Calculated properties

Task: estimate the GW (G0W0@HSE06) result for Mg2GeSiAs4 in I-4.
Answer: computed band gap 2.08 eV

Q: What does r2SCAN give for LaAl2SiSn in P3m1?
A: The volume per atom is 24.5 Å³ per atom.

Q: What does PET-OMAD-S (machine-learned potential) give for Hf4RhIn in P4/mmm (+1.2% biaxial strain parallel to (001))?
A: The lowest q = 0 optical phonon frequency ν_opt (minus sign if imaginary) is 57.27 cm^-1.

Task: estimate the r2SCAN-L result for TaPd2Ni in P4/mmm.
Answer: magnetization M 0.19 μB/atom

Task: estimate the r2SCAN result for BiInO3 in Pna2_1 (+1.2% biaxial strain parallel to (001)) (remark: doubtful: two programs disagree under PBEsol).
Answer: longest center-to-vertex distance in the In coordination polyhedron 2.252 Å

Q: What does PBEsol give for Ru2PtPd in P4/mmm?
A: The E_f is 0.17 eV/atom.

Q: What does r2SCAN+D3(BJ) give for Ga3TeSe2 in Cm (+1% biaxial strain parallel to (001)) (remark: without LO-TO splitting)?
A: The highest optical phonon frequency at Γ is 300 cm^-1.

Task: estimate the SOGGA result for Ti3Zn2Cd in Cmmm.
Answer: near-Fermi-level density of states (DOS, window half-width ≈ 0.2 eV) 1.087 states/eV per atom, spin polarization P close to the Fermi level -14.70 % and largest single-site spin moment (m_max) 0.353 Bohr magnetons

Task: estimate the rMS-RPBEl result for monoclinic WP2 (-1.5% biaxial strain parallel to (100)).
Answer: near-Fermi-level density of states (DOS, window half-width ≈ 0.2 eV) 0.271 states/eV per atom, strain energy 8.777 meV atom⁻¹ and average in-plane stress (tensile positive) -6.403 GPa

Task: estimate the rVV10 result for W2CSe2 in R-3m.
Answer: E_f -0.11 eV/atom

Q: What does PET-MAD-S 1.6 (machine-learned potential) give for Sc4Zr2ZnGaC2 in I4/mmm?
A: The GH is 88.79 GPa, the modulus of elasticity (Hill average) is 213.8 GPa, the largest normal-mode wavenumber at the simulation cell's Brillouin-zone center is 578.5 cm^-1, the Hill-averaged Poisson ratio is 0.204, the polycrystalline longitudinal sound velocity is 7.008 km/s and the polycrystalline shear wave velocity is 4.274 km/s.

Task: estimate the HSE12s result for NaBO2 in I-42d.
Answer: computed Eg (direct) 8.823 eV

Task: estimate the PBEsol result for CdPtF6 in R-3.
Answer: volume per atom 14.0 Å³ per atom
Experimentally, it has a volume of 13.82 Å³/atom (diffraction).

Task: estimate the PBEsol result for SrLi2GeS2Se2 in C2 (-1% biaxial strain parallel to (001)).
Answer: lowest q = 0 optical phonon frequency ν_opt (minus sign if imaginary) 81.06 cm^-1, one-third of the trace of the high-frequency dielectric tensor 5.730 and static refractive index n(0) averaged over directions 2.394

Q: What does optPBE-vdW give for Ca2PtAuP2 in P-6m2 (+3% biaxial strain parallel to (001))?
A: The near-Fermi-level density of states (DOS, window half-width ≈ 0.2 eV) is 0.297 states/eV per atom, the strain energy is 11.79 meV atom⁻¹ and the average in-plane stress (tensile positive) is 3.082 GPa.

Task: estimate the PBEsol result for MgZn2S3 in P3m1 (+1% biaxial strain in the (0001) plane, other dimensions held).
Answer: strain energy 1.480 meV atom⁻¹ and average in-plane stress (tensile positive) 1.599 GPa

Q: What does mTASK give for SrCaTe2 in P4/mmm?
A: The computed band gap is 3.34 eV.

Q: What does PBEsol give for BeO in P6_3/m (remark: without LO-TO splitting)?
A: The highest optical phonon frequency at Γ is 1044 cm^-1.
Measurements on BeO (bromellite, P63mc) find a highest zone-centre phonon of 1097 cm⁻¹ (Raman).

Q: What does r2SCAN+D3(BJ)-ATM give for Ca2ThTe2S2 in Cmmm (remark: doubtful)?
A: The static dielectric constant ε0 is 14.1.

Q: What does HISS give for CuC2N3 in Cmcm (+1% biaxial strain parallel to (010))?
A: The computed Eg (direct) is 4.686 eV.

Q: What does PBEsol+SOC give for MgZrAuZn in F-43m (in the MgZrAuAg lattice)?
A: The lowest q = 0 optical phonon frequency ν_opt (minus sign if imaginary) is 94.03 cm^-1.

Q: What does rVV10 give for Cd4BrCl7 in Pm?
A: The computed band gap is 2.69 eV.

Q: What does r2SCAN give for Mg3AlB8 in P6/mmm?
A: The unit-cell parameter a is 3.052 Å, the lattice parameter c is 13.71 Å, the volumetric mass density is 2.799 g/cm^3 and the average nearest-neighbour interatomic distance is 1.989 Å.

Task: estimate the r2SCAN+D3(BJ) result for InAl3Se4 in P6_3mc (at 3 gigapascals) (remark: without LO-TO splitting).
Answer: highest optical phonon frequency at Γ 477 cm^-1

Q: What does PBEsol give for Na2InYIBr5 in P1?
A: The volume per atom is 33.6 Å³ per atom.

Q: What does r2SCAN give for MgCd2HgS4 in Pm (+2.4% uniaxial deformation along [001])?
A: The static dielectric constant ε0 is 10.4.

Task: estimate the PBEsol+D3(BJ)-ATM result for KRbNaInF6 in F-43m.
Answer: E_f -2.78 eV/atom

Q: What does HSE06 give for MgLaGa2 in P4/mmm?
A: The computed band gap is 0.00 eV.

Task: estimate the PBEsol result for YTl2BiSe3S in Pm.
Answer: polycrystalline longitudinal sound velocity 3.245 km/s, polycrystalline shear wave velocity 1.815 km/s and θD from elastic constants 198.7 K

Task: estimate the PBEsol result for Ca2Zn2SiAl in P-6m2 (remark: without LO-TO splitting).
Answer: highest optical phonon frequency at Γ 308 cm^-1

Task: estimate the TPSSh result for MgZn5Te6 in P3m1 (-0.8% biaxial strain parallel to (10-10)).
Answer: computed Eg (direct) 2.119 eV

Task: estimate the PBEsol result for Cs2Pb2BrCl5 in Cm.
Answer: E_f -1.54 eV/atom